PET-MAD-S 1.6+D3(BJ) (machine-learned potential) predicts that c-In2O3 (+1.5% isotropic strain within the (111) plane) has a volume of 13.2 Å³/atom. In experiments on unstrained In2O3 (Ia-3), the volume is 12.94 Å³/atom (diffraction).
r2SCAN gives Bi2Ga3In2P3 [R3m] (in the In2Ga3As3Bi2 lattice) (remark: without LO-TO splitting) a highest-frequency Γ mode without LO–TO splitting of 329 cm-1.
r2SCAN+D3(BJ) gives double perovskite MoO6Sr2Zn [I4/m] a volume of 12.3 Å³/atom. In experiments on it, the volume is 12.46 Å³/atom (diffraction).
HSE06 gives O6PtSeSr [P312] a calculated lowest direct band-gap energy E_dir of 4.048 eV.
r2SCAN+rVV10+SOC gives F4Nb [I4/mmm] a volume of 12.9 Å³/atom.
PBEsol+D3(BJ) gives AsLiSr [P63/mmc] a minimum optical phonon frequency ω_min at the Γ point (imaginary modes negative) of 91.37 cm-1.
r2SCAN predicts that PtRh4Ti [F-43m] has a formation enthalpy of -0.11 eV per atom.
r2SCAN predicts that CSn [P3m1] (+2.4% isotropic strain within the (0001) plane) has a volume of 16.7 Å³/atom.
optB88-vdW predicts that Au2F8Mg [C2/m] has a formation enthalpy of -1.84 eV per atom.
PBEsol0 predicts that Li2CuRh3S6 [R-3] has a calculated bandgap energy of 2.25 eV.
r2SCAN+D3(BJ) gives Ti3Se2S4 [C2/m] a formation enthalpy of -1.49 eV per atom.
LDA predicts that TiRh [Cmmm] has a density of electronic states g(E) within roughly 0.4 eV on either side of the Fermi level of 0.999 states/eV per atom.
LDA gives CeNaSe2 [R-3m] a minimum optical phonon frequency ω_min at the Γ point (imaginary modes negative) of 120.8 cm-1.
r2SCAN+rVV10 gives Ag2InGaSe2Te2 [C2] (+3% biaxial strain in the (001) plane, other dimensions held) a total energy per atom referenced to zero strain of 16.85 meV/atom and an average of the two in-plane principal stresses (tension taken as positive) of 2.916 GPa.
HSE06 gives CO3Sr [Imm2] a formation enthalpy of -2.34 eV per atom. In the lab, CO3Sr (strontianite, Pnma) shows a formation enthalpy of -1218.7 kJ/mol (298 K).
mBEEF predicts that Zr3TaNi2 [Fmm2] has a calculated bandgap energy of 0.00 eV.